DFT results

According to HSE06, FeSi-type MnSi has a largest spin moment on one atom of 1.312 μB. When it is measured, the ordered moment is 0.4 μB (B20, for Mn, approximate, helical ordered state).
According to LDA, Cs2TlFeF6 (Fm-3m) has a largest spin moment on one atom of 4.052 μB.
At the GGA-PBE level, TiTaO4 (Pmn21) (on the lattice of TiVO4) shows a largest spin moment on one atom of 0.192 μB.
According to GGA-PBE, MnPtS2 (C2/m) has a largest spin moment on one atom of 4.157 μB.
At the LDA level, CdVO3 (Cmcm) (Cmc2₁ starting structure) shows a largest spin moment on one atom of 0.978 μB and an energy relative to the Cmcm structure of 0.00 meV/atom.
According to GGA-PBEsol, Rb2MnS2 (Ibam) has a largest spin moment on one atom of 4.422 μB.
According to GGA-PBE, Li8NiSb3 (P6_3/mcm) has a largest spin moment on one atom of 0.420 μB.
At the GGA-PBEsol level, CuNi2O4 (Fd-3m) shows a largest spin moment on one atom of 0.320 μB.
According to GGA-PBE, CeB6 (Pm-3m) has a largest spin moment on one atom of 0.687 μB. In the lab, it shows an ordered moment of 0.7 μB (CaB6 type, for Ce, 1.3 K).
At the PBE+U level, CoNiMo2O8 (C2/m) shows a largest spin moment on one atom of 2.720 μB.
At the GGA-PBE level, PtNi2TeO6 (R3) (uniaxially strained by -1.6% along [11-20]) shows a largest spin moment on one atom of 1.545 μB, an energy relative to the unstrained cell of 1.136 meV/atom and a uniaxial stress, positive in tension of -1.856 GPa.
At the AM05 level, ilmenite NiTiO3 (R-3) shows a largest spin moment on one atom of 1.499 μB. As measured, NiTiO3 (R-3) has an ordered moment of 2.2 μB (trigonal, for Ni, 4.2 K).
According to GGA-PBEsol, Li2Co3F8 (R-3m) has a largest spin moment on one atom of 2.615 μB.
According to HSE06, Li3CuF6 (Pna2_1) has a largest spin moment on one atom of 1.202 μB.
According to r²SCAN, Cs2Ti6V2O17 (C2/m) has a largest spin moment on one atom of 1.020 μB.
According to GGA-PBE, CoNi2Zr4P8 (P-4m2) has a largest spin moment on one atom of 0.700 μB.
According to r²SCAN, Ba3VRhO6 (C2/c) has a largest spin moment on one atom of 1.790 μB.
At the PBE+U level, ZnVFeO4 (Cmcm) shows a largest spin moment on one atom of 3.750 μB.
According to GGA-PBEsol, La2TiGaO6 (P4/mmm) (at 10 GPa) has a largest spin moment on one atom of 0.296 μB.
According to GGA-PBE, Laves phase Ti2Ni3Si has a largest spin moment on one atom of 0.000 μB.
At the AM05 level, LiFeP2O7 (P2_1) (ferromagnetic) shows a largest spin moment on one atom of 4.042 μB. In the lab, LiFeP2O7 (P21) shows an ordered moment of 4.6 μB (for Fe, at 1.5 K).
At the GGA-PBE level, Ti3MnNi2Ge3 (Amm2) shows a largest spin moment on one atom of 1.840 μB.
At the PBE+D3(BJ) level, MoVS2Se2 (P3m1) shows a largest spin moment on one atom of 0.714 μB.
At the GGA-PBEsol level, NaLiMn4S8 (F-43m) (+0.5% isotropic strain within the (110) plane) shows a largest spin moment on one atom of 2.511 μB, an energy relative to the unstrained cell of 0.215 meV/atom and a mean in-plane stress, positive in tension of 0.444 GPa.